First-principles data

formula, space group, theory, theoretical Eg^dir [eV], experimental value
trigonal PdRb2C2, "P-3m1, no. 164", HSE06, 2.42, "smallest direct gap 2.77 eV (powder, diffuse reflectance)"
α-LiNH2, I-4, HSE06, 5.06, -
tetragonal CaTl2F4, "I4/mmm, no. 139", HSE06, 4.73, -
cubic InScCs2F6, "Fm-3m, no. 225", HSE06, 5.22, -